[GGA-PBEsol] trigonal Zn2KCsP2 (P-3m1): wavenumber of the lowest-lying optical phonon at the Brillouin zone centre (negative if imaginary) = 51.15 cm⁻¹
[GGA-PBEsol] orthorhombic Ni4Ca2B4ON (Cmmm): bulk modulus B0 = 183 GPa
[LDA] Ba2SCl2 (P-3m1): wavenumber of the lowest-lying optical phonon at the Brillouin zone centre (negative if imaginary) = 67.40 cm⁻¹
[HSE06] monoclinic CrCoCu2O4 (C2/m), -1.2% (001) biaxial strain: calculated band gap = 2.68 eV
[OFR2] monoclinic Bi3Cs3SeS5 (Cm) (remark: doubtful: it includes the strain energy of another functional's geometry): ΔH_mix relative to CsBiSe2 (R3m) and CsBiS2 (R3m) = 1.555 meV atom⁻¹
[GGA-PBEsol] orthorhombic SnIn3 (Pmmn) (remark: without LO-TO splitting): highest phonon wavenumber at q = 0 (without LO–TO splitting) = 114 cm⁻¹
[LDA] orthorhombic AuAs (Cmcm): wavenumber of the lowest-lying optical phonon at the Brillouin zone centre (negative if imaginary) = 61.18 cm⁻¹
[r²SCAN] tetragonal Li2AgPS4 (I-42m): theoretical density = 2.932 g/cm3, average distance from each atom to its closest neighbor = 2.210 Å, cell parameter a = 5.592 Å, cell parameter along the c axis = 10.18 Å, mean distance d_avg of the 4 nearest atoms from the Li site = 2.404 Å
[GW (G₀W₀@PBEsol)] Zn5S2SeTe2 (R3m), +1.5% uniaxial strain along [1-100]: calculated minimum direct band gap = 1.146 eV
[r2SCAN+rVV10] ZrFe4Au (F-43m), -1.5% biaxial strain in the (001) plane: net magnetization = 1.53 μ_B/atom
[optB88-vdW] trigonal Al6PdSc2 (P-3m1) (remark: doubtful: it includes the strain energy of another functional's geometry): formation energy per atom = -0.53 eV atom⁻¹
[BLYP] hexagonal SnCrO2 (P6_3/mmc) (remark: doubtful: it includes the strain energy of another functional's geometry): formation energy per atom = -1.55 eV atom⁻¹
[AM05] cubic CdNaP (F-43m): volume = 21.5 A^3/atom
[PET-OMat-S (machine-learned potential)] tetragonal Cu4YSi2 (I4/mmm): volume = 14.2 A^3/atom
[GGA-PBEsol] BaHgPH (P4/nmm): theoretical density = 7.296 g/cm3, average distance from each atom to its closest neighbor = 2.666 Å, cell parameter a = 4.376 Å, cell parameter along the c axis = 8.792 Å, mean distance d_avg of the 4 nearest atoms from the P site = 2.725 Å
[r2SCAN+D3(BJ)-ATM] tetragonal Sn3GeO8 (P-4m2), +1% (110) biaxial strain: strain-induced change in total energy = 1.652 meV atom⁻¹, mean in-plane normal stress in the tension-positive convention = 2.069 GPa
[rev-vdW-DF2] monoclinic SeS2 (C2), +1.5% strain applied along the [010] axis (remark: doubtful: it relaxed to a cell whose proportions differ from the given one's by over 8%): volume = 24.5 A^3/atom
[HSE06] orthorhombic TiCu4Te2S2 (Fmm2): mean nearest-neighbour (NN) distance of tellurium for a coordination number of 5 = 2.595 Å
[LDA] rhombohedral Cs3SbTe3 (R3m): harmonic average of the effective mass of holes over crystal directions = 1.093 mₑ
[GGA-PBEsol] PbCdSTe (P3m1): harmonic average of the effective mass of holes over crystal directions = 0.395 mₑ
[SOGGA] tetragonal TiS2 (I4_1/amd): volume = 18.4 A^3/atom [experiment: TiS2 (C2/m): volume 39.12 Å³/atom (diffraction)]
[PET-MAD-S 1.6+D3(BJ) (machine-learned potential)] α-HgS, -0.8% (11-20) biaxial strain: volume = 23.7 A^3/atom [experiment: unstrained HgS (P3221): volume 23.55 Å³/atom (diffraction)]
[GGA-PBEsol] tetragonal ZrCu4S4 (I-42m), +1.6% (110) biaxial strain: wavenumber of the lowest-lying optical phonon at the Brillouin zone centre (negative if imaginary) = 61.21 cm⁻¹, average high-frequency dielectric constant = 9.108, static refractive index n(0) averaged over directions = 3.018
[r²SCAN] hexagonal CuS (P6_3mc), +1.2% (0001) biaxial strain: out-of-plane strain normal to (0001) = -1.204 %